{"compound": "ordered Ag2S0.5Se0.5", "space_group": "Amm2", "method": "DFT (PBE)", "volume per atom [Å^3/atom]": 23.7}
{"compound": "Hf3Zr3Al6C10", "space_group": "P3m1", "system": "at 5 GPa", "method": "PET-OMat-S (machine-learned potential)", "volume per atom [Å^3/atom]": 11.8}
{"compound": "NiPdSi", "space_group": "F-43m", "method": "DFT (PBEsol)", "volume per atom [Å^3/atom]": 13.7}
{"compound": "tetragonal rutile VO2", "system": "spin-restricted", "method": "DFT (PBE)", "volume per atom [Å^3/atom]": 9.9, "experiment": "VO2 (P42/mnm): volume = 9.77 Å³/atom (diffraction)"}
{"compound": "LuLaO3", "space_group": "P3m1", "system": "-2% biaxial strain parallel to (0001)", "method": "DFT (PBEsol)", "volume per atom [Å^3/atom]": 14.0}
{"compound": "Pb3GeSn2", "space_group": "Imm2", "method": "DFT (PBE)", "volume per atom [Å^3/atom]": 37.9}
{"compound": "β-Si3N4", "space_group": "P63/m", "system": "started as P63", "method": "DFT (PBEsol)", "volume per atom [Å^3/atom]": 10.5, "experiment": "volume = 10.39 Å³/atom (200 K, diffraction)"}
{"compound": "TaPbSe2", "space_group": "P-6m2", "method": "DFT (PBE)", "volume per atom [Å^3/atom]": 25.0, "experiment": "volume = 23.96 Å³/atom (diffraction)"}
{"compound": "4H-Ge", "space_group": "P6_3/mmc", "method": "PET-MAD-S 1.6 (machine-learned potential)", "volume per atom [Å^3/atom]": 23.0, "experiment": "Ge (Fd-3m): volume = 22.63 Å³/atom (298 K, diffraction)"}
{"compound": "B2 ZnY", "method": "optB86b-vdW", "volume per atom [Å^3/atom]": 22.2, "experiment": "volume = 22.56 Å³/atom (diffraction)"}
{"compound": "GaAsP2S6", "space_group": "R3", "method": "r2SCAN+rVV10", "volume per atom [Å^3/atom]": 22.6}
{"compound": "B2 MgLa", "space_group": "Pm-3m", "method": "PBE+D3", "volume per atom [Å^3/atom]": 29.7, "experiment": "volume = 31.05 Å³/atom (diffraction)"}
{"compound": "SnAlAu2", "space_group": "P-6m2", "system": "[0001] axis strained uniaxially by -2.25%", "method": "revPBE", "volume per atom [Å^3/atom]": 21.7}
{"compound": "Cr2YLaO6", "space_group": "R3", "method": "DFT (PBE)", "volume per atom [Å^3/atom]": 11.6}
{"compound": "SnTiBa2O6", "space_group": "P4/mmm", "system": "+1% biaxial strain parallel to (001)", "method": "DFT (PBEsol)", "volume per atom [Å^3/atom]": 13.5}
{"compound": "In2CdGeO6", "space_group": "P-6m2", "system": "at a pressure of 5 GPa", "method": "MACE-MPA-0 (machine-learned potential)", "volume per atom [Å^3/atom]": 13.1}
{"compound": "AuAsS", "space_group": "Pnma", "method": "DFT (PBE)", "volume per atom [Å^3/atom]": 23.7}
{"compound": "LaRh3B", "space_group": "Pm-3m", "system": "+2.25% uniaxial strain along [001]", "method": "MACE-MPA-0 (machine-learned potential)", "volume per atom [Å^3/atom]": 15.8, "experiment": "unstrained LaRh3B (Pm-3m): volume = 15.42 Å³/atom (diffraction)"}
{"compound": "ordered InP0.5As0.5", "space_group": "R3m", "system": "-1.5% biaxial strain parallel to (0001)", "method": "GFN1-xTB (tight binding)", "volume per atom [Å^3/atom]": 26.8}
{"compound": "NiRuSi2", "space_group": "P2_1", "method": "SevenNet-l3i5 (machine-learned potential)", "volume per atom [Å^3/atom]": 12.4}
{"compound": "PdMg", "space_group": "P4/mmm", "method": "DFT (PBE)", "volume per atom [Å^3/atom]": 16.5, "experiment": "PdMg (Pm-3m): volume = 15.78 Å³/atom (diffraction)"}
{"compound": "ordered MoS1.5Te0.5", "space_group": "P3m1", "method": "PBE+D3(BJ)", "volume per atom [Å^3/atom]": 18.8}
{"compound": "PtSbF", "space_group": "P3m1", "system": "at 2 GPa", "method": "optB88-vdW", "volume per atom [Å^3/atom]": 18.7}
{"compound": "NbVLi2O6", "space_group": "Amm2", "method": "MACE-MPA-0 (machine-learned potential)", "volume per atom [Å^3/atom]": 14.0}
{"compound": "Ga3P2Sb", "space_group": "P3m1", "method": "DFT (r2SCAN)", "volume per atom [Å^3/atom]": 22.9}
{"compound": "NbTiS4", "space_group": "Cmmm", "method": "DFT (PBE)", "volume per atom [Å^3/atom]": 20.2}
{"compound": "Ga3BP4", "space_group": "R3m", "method": "MACE-MPA-0+D3(BJ) (machine-learned potential)", "volume per atom [Å^3/atom]": 17.9}
{"compound": "Cu2Co", "space_group": "I4/mmm", "system": "+1% biaxial strain parallel to (110)", "method": "MEAM (force field)", "volume per atom [Å^3/atom]": 11.8}
{"compound": "rutile-type ZrO2", "system": "-0.75% biaxial strain parallel to (001)", "method": "rigid-ion Morse (force field)", "volume per atom [Å^3/atom]": 12.7, "experiment": "unstrained ZrO2 (P21/c): volume = 11.70 Å³/atom (diffraction)"}
{"compound": "Ti2CaPbO6", "space_group": "P4/mmm", "method": "PET-OMAD-S (machine-learned potential)", "volume per atom [Å^3/atom]": 11.7}
{"compound": "ordered Ge0.5Si2.5N4", "space_group": "Pm", "method": "MACE-MPA-0 (machine-learned potential)", "volume per atom [Å^3/atom]": 10.9}
{"compound": "Al3PAsSb", "space_group": "P3m1", "method": "DFT (PBE)", "volume per atom [Å^3/atom]": 24.7}